DFT results

## BiSbTe3, free-standing 2D crystal
DFT (PBEsol) results
lattice constant a: 4.281 Å
lattice constant b: 7.433 Å
mean distance to the nearest neighbour: 3.018 Å
height between the outermost atoms: 7.459 Å

## CoNi3Si4 (space group #146), (0001) plane strained biaxially by -2%
DFT (r2SCAN) results
density of states within about 0.2 eV of the Fermi level: 0.255 states/eV per atom

## Li3Ag3NAs (space group #156)
DFT (PBEsol) results
volume: 14.6 Å³ per atom

## rock salt ZrN, (001) plane strained biaxially by -1.5%
DFT (LDA) results
remark: without LO-TO splitting
top optical phonon: 559 cm⁻¹

## B2 LiBr
TPSS results
remark: doubtful: it includes the strain energy of another functional's geometry
energy relative to the rocksalt structure: 274.5 meV/atom

## LaRh2Ge2 (space group #139)
DFT (PBEsol) results
density: 8.945 g/cm³
mean distance to the nearest neighbour: 2.606 Å
lattice constant a: 4.151 Å
lattice constant c: 10.56 Å
mean distance from the Rh site to its 4 nearest neighbours: 2.451 Å
observed: a = 4.184, c = 10.541 Å (CeAl2Ga2 type)

## In2AsP (space group P3m1), +1% biaxial strain in the (0001) plane
DFT (r2SCAN) results
computed band gap: 0.49 eV

## Y3Sc2InN6 (space group #8), (010) plane strained biaxially by -0.75%
DFT (LDA) results
hole mass (harmonic mean over directions): 0.551 m_e

## Al4Ga3P5As2 (space group #160)
PET-OMAD-S (machine-learned potential) results
elastic constant C44: 36.85 GPa
Poisson's ratio (Hill average): 0.270
Vickers hardness (empirical estimate): 6.327 GPa
longitudinal speed of sound in a polycrystal: 6.151 km/s
transverse speed of sound in a polycrystal: 3.455 km/s
elastic Debye temperature: 414.8 K

## WMo7 (space group #10), (100) plane strained biaxially by -1.2%
PET-MAD-S 1.6 (machine-learned potential) results
volume: 15.6 Å³ per atom

## ScGaN2 (space group P4/mmm), -2.4% uniaxial strain along [100]
hybrid DFT (HSE06) results
computed band gap: 0.48 eV

## Al2AsSb (space group #8), Cm-ordered, unlike-pair fraction 44%
DFT (PBE) results
volume: 26.7 Å³ per atom

## CdHgSeTe (space group #160), uniaxial strain ε = +1% along [0001]
DFT (r2SCAN) results
energy relative to the unstrained cell: 0.547 meV/atom
uniaxial stress, positive in tension: 0.545 GPa

## AgAl3 (space group #65)
DFT (PBEsol) results
computed band gap: 0.00 eV

## Pt3S2Se4 (space group #8), +2% strain along [001], no Poisson relaxation
DFT (LDA) results
mean distance to the nearest neighbour: 2.445 Å
shortest distance from S to its first shell of neighbours: 2.403 Å
longest distance from S to its first shell of neighbours: 2.415 Å

## Sn2CGe (space group #186), (0001) plane strained biaxially by +1%
DFT (LDA) results
density of states within about 0.2 eV of the Fermi level: 0.134 states/eV per atom
energy relative to the unstrained cell: 2.011 meV/atom
mean in-plane stress, positive in tension: 1.606 GPa

## AsI3 (space group R-3), +2% uniaxial strain along [1-100]
r2SCAN+D3(BJ) results
mean electron mass: 0.78 electron masses

## CoCu2Sn (space group Pmmn)
DFT (PBEsol) results
volume: 13.1 Å³ per atom

## DyLaRu6C4 (space group P6/mmm)
DFT (r2SCAN) results
remark: doubtful: the run may have ended in a false, metastable or unconverged electronic or spin state
net moment: 0.40 μB per atom

## YCo3AlSi (space group #187)
MACE-MPA-0 (machine-learned potential) results
volume: 14.1 Å³ per atom

## zinc-blende AlAs (space group F-43m)
DFT (r2SCAN) results
bulk modulus: 76 GPa
observed: bulk modulus 77.9 GPa (zincblende)

## beta-GaN
DFT (r2SCAN) results
shear modulus (Hill average): 107.9 GPa
Young's modulus (Hill average): 272.8 GPa
elastic constant C11: 274.3 GPa
elastic constant C12: 152.4 GPa
elastic constant C44: 158.0 GPa
observed: C11 285 GPa (4.7 K, picosecond acoustics); GaN (F-43m): Young's modulus 293 GPa (film, Berkovich nanoindentation), C12 149 GPa (film, 515 nm, 295 K, surface Brillouin scattering), C44 157.7 GPa (film, 515 nm, 295 K, surface Brillouin scattering); GaN (P63mc): shear modulus 118 GPa

## MoIr9 (space group #187)
GFN1-xTB (tight binding) results
lowest optical phonon at the zone centre (negative if imaginary): 13.50 cm⁻¹

## GaAl2BAs4 (space group #156)
SevenNet-0 (machine-learned potential) results
remark: without LO-TO splitting
top optical phonon: 539 cm⁻¹

## WMo2 (space group #164), uniaxial strain ε = +1.2% along [0001]
EAM (force field) results
lowest optical phonon at the zone centre (negative if imaginary): 160.4 cm⁻¹

## InAlPSb (space group #156), (11-20) plane strained biaxially by -3%
DFT (LDA) results
density of states within about 0.2 eV of the Fermi level: 0.102 states/eV per atom

## InGa3N4 (space group Amm2), -0.5% biaxial strain in the (010) plane
GFN1-xTB (tight binding) results
energy relative to the unstrained cell: 0.357 meV/atom
mean in-plane stress, positive in tension: -0.870 GPa

## Ti2TaVSe8 (space group #35)
DFT (PBE) results
density of states within about 0.4 eV of the Fermi level: 0.510 states/eV per atom
spin polarisation near the Fermi level: 35.48 %
largest spin moment on one atom: 1.288 μB

## SnSi3 (space group R3m), -1.5% biaxial strain in the (0001) plane
DFT (PBEsol) results
strain normal to the (0001) plane: 0.757 %

## ScNbGa2 (space group #47)
RPBE results
energy of formation: -0.38 eV per atom

## L12 TiCo3, at 8 gigapascals
DFT (PBE) results
remark: doubtful
net moment: 0.00 μB per atom

## MnPd (space group Pm-3m)
optB86b-vdW results
remark: not the ground state
net moment: 2.22 μB per atom